Calculated properties

| Compound | Symmetry | System | Functional | Remark | Result | expt. |
|---|---|---|---|---|---|---|
| tetragonal scheelite BiVO4 | I41/a | - | HSE06 | - | calculated band gap 3.17 eV | - |
| Ga2Ru3Sr | P6/mmm | - | AM05 | - | net moment 0.35 μB/atom | - |
| O12Ti6W | R-3 | - | r2SCAN | doubtful: two programs disagree under PBEsol | net moment 0.32 μB/atom | - |
| titanium disulfide | P4_2/mnm | under 4 GPa | LDA | - | density of states within about 0.2 eV of the Fermi level 0.166 states/eV per atom | - |
| CaGeIr2Si | I4mm | - | N12 | - | density of states within about 0.2 eV of the Fermi level 0.289 states/eV per atom | - |
| CdCu2SSe3Sn | Cm | - | r2SCAN+D3(BJ)+SOC | doubtful: the gap is so narrow that the bands may be crossed or inverted | calculated band gap 0.07 eV | - |
| Co2La2PbSi | P4mm | - | N12 | - | energy of formation -0.50 eV/atom | - |
| C4MoSi3 | Cm | - | r2SCAN | - | density of states within about 0.2 eV of the Fermi level 0.246 states/eV per atom | - |
| O4PtTi | I4_1md | - | DD-RSH-CAM | - | calculated band gap 3.00 eV | - |
| RbLaS2 | R3m | - | rSCAN | - | volume 31.0 Å³/atom | RbLaS2 (R-3m): volume = 30.54 Å³/atom (293 K, diffraction) |
| AsCd2I | I-42d | under 2 GPa | SevenNet-0 (machine-learned potential) | - | volume 33.5 Å³/atom | - |
| CuHfPtZn | F-43m | - | PET-OMAD-S (machine-learned potential) | - | energy of formation -0.57 eV/atom | - |
| CuGa3Sb2Se2 | P-4m2 | lattice parameters set to CuGa3As2Se2 values | r2SCAN | - | mean distance to the nearest neighbour 2.417 Å; mean distance from the Sb site to its 4 nearest neighbours 2.513 Å | - |
| Sn3Pt2S8Se2 | P3m1 | - | HSE06+D3(BJ) | - | calculated smallest direct gap 2.086 eV; hole mass (harmonic mean over directions) 1.363 m_e; shear modulus (Hill average) 31.85 GPa; Young's modulus (Hill average) 78.86 GPa; elastic constant C11 172.7 GPa; elastic constant C12 48.46 GPa | - |
| SrMn2As2 | P-3m1 | - | PET-OMat-S (machine-learned potential) | not the ground state | volume 21.2 Å³/atom | - |
| W3Nb2MoRu3Ni3 | P-1 | - | HSE06 | - | volume 14.0 Å³/atom | - |
| K2MgGeTe4 | I-42m | on the lattice of K2MgSnTe4 | B3PW91 | - | calculated band gap 1.95 eV | - |
| Bi4MgO8 | P-1 | +2% biaxial strain parallel to (001), zero out-of-plane strain | GW (G0W0 from HSE06) | - | calculated smallest direct gap 2.569 eV | - |
| GeLuNi4 | F-43m | - | HSE12s | without LO-TO splitting | top optical phonon 349 cm-1 | - |
| Hf3O8Sn | P-43m | - | r2SCAN | - | shear modulus (Hill average) 48.02 GPa; Young's modulus (Hill average) 135.2 GPa; elastic constant C11 353.7 GPa; elastic constant C12 191.4 GPa; elastic constant C44 33.33 GPa | - |
| AgCuGa2Zr8 | P422 | - | PBEsol | - | energy of formation -0.28 eV/atom | - |
| CGaNW | P3m1 | - | r2SCAN | - | resistivity times mean free path, ρλ (in the basal plane) 21.38 10⁻¹⁶ Ω m²; resistivity times mean free path, ρλ (along c) 24.64 10⁻¹⁶ Ω m² | - |
| BAl3P3As | Pmm2 | - | r2SCAN | - | volume 18.7 Å³/atom | - |
| BiISr2 | R-3m | - | PBEsol | - | energy of formation -1.33 eV/atom | - |
| N2NbV | Pmm2 | - | PBEsol | - | volume 9.5 Å³/atom | - |
| ordered YAl0.5In0.5O3 | Cm | -1% equibiaxial strain in (100) | r2SCAN+rVV10 | - | energy relative to the unstrained cell 2.290 meV/atom; mean in-plane stress, positive in tension -2.921 GPa | - |
| Au2BaPd3 | P6/mmm | - | r2SCAN | - | density 11.47 g/cm³; mean distance to the nearest neighbour 2.838 Å; lattice constant a 5.671 Å; lattice constant c 4.420 Å; mean distance from the Ba site to its 18 nearest neighbours 3.488 Å | - |
| AuCuRh8 | P4/m | - | HSE06 | - | energy of formation 0.09 eV/atom | - |
| In2Te | P-3m1 | - | HSE06 | - | lowest optical phonon at the zone centre (negative if imaginary) 67.46 cm⁻¹ | - |
| Cu2O3SSc2 | Cm | - | SevenNet-0 (machine-learned potential) | - | lowest optical phonon at the zone centre (negative if imaginary) 66.92 cm⁻¹ | - |
| PdSnTi6 | Pm-3 | - | r2SCAN+SOC | - | density of states within about 0.2 eV of the Fermi level 1.042 states/eV per atom | - |
| Ca2N2F | C2/c | +2% biaxial strain in the (001) plane | r2SCAN | - | volume 15.2 Å³/atom | - |